Na6Be8O11 (P-1): theory against experiment

Volume: calculated: the RPA on the volume (on PBEsol's orbitals) 10.4 Å³/atom; r²SCAN 10.27 Å³/atom | expt.: 10.64 Å³/atom (diffraction)